[HSE06+D4] CdZnO₂ [P3m1], Cu_Zn center, 1/9 substitution: theoretical largest gap near EF = 1.424 eV, theoretical E_gap (HOMO-LUMO) = 1.424 eV, net spin magnetic moment per cell = 1 μ_B, largest on-site spin moment = 0.747 μ_B
[r²SCAN] In₂GaAl₃Sb₆ [Cm], Te_Sb center (site 3 of 6), 5.56% Te doping: theoretical largest gap near EF = 0.714 eV, theoretical E_gap (HOMO-LUMO) = 0.000 eV
[PBE+D3] InAl3O6 [R3], N substituting for O (3-fold site), 4.17% N: theoretical largest gap near EF = 2.019 eV, theoretical E_gap (HOMO-LUMO) = 0.938 eV
[HSE06] Mg2STe [P3m1], neutral Mg vacancy (next to 1 S and 3 Te), 36-atom cell (remark: doubtful): theoretical largest gap near EF = 1.605 eV, net spin magnetic moment per cell = 2 μ_B, largest on-site spin moment = 0.331 μ_B
[r2SCAN+rVV10] Hf₃ZrO₈ [I-42m], V_Hf⁰ center (site 2 of 2), 24-atom supercell: theoretical largest gap near EF = 3.907 eV, theoretical E_gap (HOMO-LUMO) = 0.000 eV
[PBE] ZnTe [I-4m2], Te_Zn⁰ center, -1.2% biaxial strain in the (001) plane, 32-atom supercell: theoretical largest gap near EF = 0.790 eV, theoretical E_gap (HOMO-LUMO) = 0.790 eV [expt.: undoped ZnTe (F-43m): band gap = 2.39 eV (2 K)]
[HSE06@PBE] Si₆ON₇ [P1], two solute atoms far from each other: theoretical largest gap near EF = 4.280 eV, theoretical E_gap (HOMO-LUMO) = 4.280 eV
[PBEsol] KNaMg₂F₆ [P4/mmm], O_F center (2-fold site), 16.7% O doping: theoretical largest gap near EF = 4.991 eV, theoretical E_gap (HOMO-LUMO) = 0.000 eV
[LAK] In₄Ga₂PAs₅ [P3m1], S_As center (site 2 of 5), 1/15 substitution: theoretical largest gap near EF = 0.724 eV, theoretical E_gap (HOMO-LUMO) = 0.000 eV
[PBE] Zn₅S₃Se₂ [Cm], Ga_Zn center (site 3 of 5), 20% Ga doping: theoretical largest gap near EF = 0.908 eV, theoretical E_gap (HOMO-LUMO) = 0.000 eV
[HSE06] BiSb₃SeTe₅ [Cm], V_Sb⁰ center (site 3 of 3), 30-atom supercell: theoretical largest gap near EF = 0.388 eV, theoretical E_gap (HOMO-LUMO) = 0.000 eV
[PBE] Y₂ScAlN₄ [R-3m], O_N center (next to 3 Al and 3 Y), 1/16 substitution: theoretical largest gap near EF = 0.386 eV, theoretical E_gap (HOMO-LUMO) = 0.000 eV
[HSE06+D3(BJ)] HfZrTi₂O₈ [Pmm2], Oᵢ⁰ center, 48-atom supercell (remark: doubtful: the cells may differ in a second way, such as a distortion that only some of them made, so their differences needn't come from the stated change): theoretical largest gap near EF = 3.951 eV, theoretical E_gap (HOMO-LUMO) = 3.951 eV
[PBEsol] half-Heusler ScNiSb, Ni_Sc⁰ center, 24-atom supercell (remark: doubtful: the moment doesn't fit the electron count, so bands are partly filled on this k-mesh): theoretical largest gap near EF = 0.218 eV, theoretical E_gap (HOMO-LUMO) = 0.000 eV [expt.: undoped ScNiSb (F-43m): band gap = 0.38 eV (Arrhenius fit of resistivity)]
[LDA] ScAlO₃ [R-3], V_Sc⁰ center, 40-atom supercell: theoretical largest gap near EF = 4.392 eV, theoretical E_gap (HOMO-LUMO) = 0.000 eV
[PBEsol] wurtzite LiF, S_F center, 1/18 substitution: theoretical largest gap near EF = 4.735 eV, theoretical E_gap (HOMO-LUMO) = 0.000 eV [expt.: undoped LiF (Fm-3m): band gap = 13.6 eV (direct)]
[AM05] HfZr3O8 [P-42m], neutral Hf-on-Zr antisite (site 2 of 2), 24-atom cell: theoretical largest gap near EF = 4.158 eV, theoretical E_gap (HOMO-LUMO) = 4.158 eV
[HSE06] zinc-blende GaP, Si_Ga center, 25% Si doping: theoretical largest gap near EF = 2.036 eV, theoretical E_gap (HOMO-LUMO) = 0.000 eV [expt.: undoped GaP (zincblende, F-43m): band gap = 2.25 eV (indirect)]
[PBEsol] GeC₃O₈ [C2], N_O center (site 4 of 4), 6.25% N doping: theoretical largest gap near EF = 3.526 eV, theoretical E_gap (HOMO-LUMO) = 0.423 eV
[HSE06@PBE] ZnSiO3 [Imm2]: theoretical largest gap near EF = 4.475 eV, theoretical E_gap (HOMO-LUMO) = 4.475 eV
[HSE06@PBE] α-quartz SiO2 [P3221], F substituting for O, 1 in 18: theoretical largest gap near EF = 3.225 eV, theoretical E_gap (HOMO-LUMO) = 2.906 eV, net spin magnetic moment per cell = 1 μ_B, largest on-site spin moment = 0.293 μ_B [expt.: undoped SiO2 (quartz, P3121): band gap = 9.0 eV (approximate)]
[BLYP] BeZn₃O₄ [I-42m]: theoretical largest gap near EF = 1.854 eV, theoretical E_gap (HOMO-LUMO) = 1.854 eV
[HSE06@PBE] SnSiS2Se2 [C2], under +3% of biaxial strain in the (001) plane ({110} on the underlying tetragonal axes): theoretical largest gap near EF = 2.594 eV, theoretical E_gap (HOMO-LUMO) = 2.594 eV
[PBEsol] A-type Sc₂O₃, N_O center (6-fold site), 5.56% N doping: theoretical largest gap near EF = 2.734 eV, theoretical E_gap (HOMO-LUMO) = 0.133 eV [expt.: undoped Sc2O3 (cubic, Ia-3): band gap = 6.0 eV]